Computed values

[TASK] WY6O12 in R-3, under uniaxial strain of +2% in the [0001] direction: hole mass (harmonic mean over directions) = 2.234 m_e
[PBEsol] ReMo2WS8, 2D form, uniaxial strain of +1% parallel to the shortest primitive vector: work function = 4.05 eV
[r2SCAN+D3(BJ)] C3H5N9 in P-1: volume = 9.6 Å³ per atom [expt.: volume 9.92 Å³/atom (150 K, diffraction)]
[r2SCAN] Cr2GdGe2 in I4/mmm: net magnetic moment = 1.42 μB per atom
[PBEsol] NiPtCoFe in Pmmm, under uniaxial strain of +1% in the [010] direction: density of states within about 0.2 eV of the Fermi level = 0.754 states/eV per atom, mean Fermi velocity = 3.620 10⁵ m/s, spin polarisation near the Fermi level = -39.65 %, largest spin moment on one atom = 2.852 μB, energy relative to the unstrained cell = 0.634 meV/atom, uniaxial stress, positive in tension = 1.798 GPa
[r2SCAN] Al2CaTe4 in P-42m: volume = 36.9 Å³ per atom
[r2SCAN+D3(BJ)] SnF4 in C2/c, under an applied pressure of 3 GPa: mean electron effective mass = 0.50 electron masses
[PBEsol] CdHg2O3 in Cmc21 (remark: without LO-TO splitting): highest zone-center phonon frequency = 443 cm⁻¹
[PBEsol] Pd4Ni2Ge3 in Amm2, +2% biaxial strain in (001), no Poisson relaxation: density of states within about 0.2 eV of the Fermi level = 0.346 states/eV per atom, energy relative to the unstrained cell = 11.59 meV/atom, mean in-plane stress, positive in tension = 6.556 GPa
[B1WC] ZrCu2BeS4 in P1 (remark: doubtful: it includes the strain energy of another functional's geometry): energy relative to the I-42m order = -32.48 meV/atom
[r2SCAN] Al2PtRh2IrMn2 in P-4m2: net magnetic moment = 1.14 μB per atom
[SevenNet-0 (machine-learned potential)] Ta6MoCo5 in Immm (remark: not the ground state; without LO-TO splitting): highest zone-center phonon frequency = 158 cm⁻¹
[PBEsol] rammelsbergite (NiAs2) in Pnnm, +0.75% biaxial strain parallel to (001): density of states within about 0.2 eV of the Fermi level = 0.411 states/eV per atom, energy relative to the unstrained cell = 0.942 meV/atom, mean in-plane stress, positive in tension = 1.341 GPa
[PBEsol] Li4CoN2 in Immm: formation energy = -0.31 eV per atom
[HSE06] CuSiSbS in R3m: formation energy = -0.25 eV per atom
[revM06] AuLaSe2 in Pc, using the LaAuS2 cell parameters (remark: doubtful: a control may not isolate what it is meant to, or may not be quite as described): calculated smallest direct gap = 3.591 eV
[GW (G0W0 from PBE)] ZrSiS4 in I41/amd, under an applied pressure of 4 GPa: calculated smallest direct gap = 2.850 eV
[r2SCAN] Rb2GeSe2O8 in R-3m: hole mass (harmonic mean over directions) = 2.279 m_e, shear modulus (Hill average) = 24.04 GPa, Young's modulus (Hill average) = 61.70 GPa, elastic constant C11 = 81.99 GPa, elastic constant C12 = 31.79 GPa
[SevenNet-0 (machine-learned potential)] Nb7Rh6 in R-3m: lowest optical phonon at the zone centre (negative if imaginary) = 52.63 cm⁻¹
[HSE12s] NbYSe4 in I41/a, under an applied pressure of 2 GPa: calculated band gap = 1.06 eV
[WC] SnNi in C2/m: density of states within about 0.2 eV of the Fermi level = 0.360 states/eV per atom
[HSE12s] AgCu2Ga in P4/mmm: calculated band gap = 0.00 eV
[vdW-DF3-opt1] Pt5Mo3 in P4/mmm: density of states within about 0.2 eV of the Fermi level = 0.743 states/eV per atom
[HSE06] ZnCdCs4Ge2 in C2/m, using the Cs4CdZnPb2 cell parameters: calculated smallest direct gap = 0.419 eV
[rev-vdW-DF2] Hf2Pt3S5Se5 in P3m1: density of states within about 0.4 eV of the Fermi level = 0.206 states/eV per atom
[LDA] CsICl6 in R-3: formation energy = -0.96 eV per atom
[r2SCAN+rVV10] IrNa2F6 in P-31m: net magnetic moment = 0.11 μB per atom
[r2SCAN] LiTiIrSn in F-43m, on the lattice of LiHfIrSn: elastic constant C44 = 73.98 GPa, Poisson's ratio (Hill average) = 0.279, longitudinal speed of sound in a polycrystal = 4.519 km/s, transverse speed of sound in a polycrystal = 2.504 km/s, elastic Debye temperature = 325.6 K
[r2SCAN] AlFeMn2V2 in Cmcm (remark: doubtful: it includes the strain energy of another functional's geometry): formation energy = 0.00 eV per atom
[TM] Zn2Ni9Fe in P4/mmm: density of states within about 0.4 eV of the Fermi level = 0.862 states/eV per atom, spin polarisation near the Fermi level = -43.26 %, largest spin moment on one atom = 2.856 μB
[rVV10] C4H4I2ZnN2 in Imma: calculated smallest direct gap = 1.567 eV
[SCAN+rVV10] ZnHg2MgS4 in R3m: calculated band gap = 0.86 eV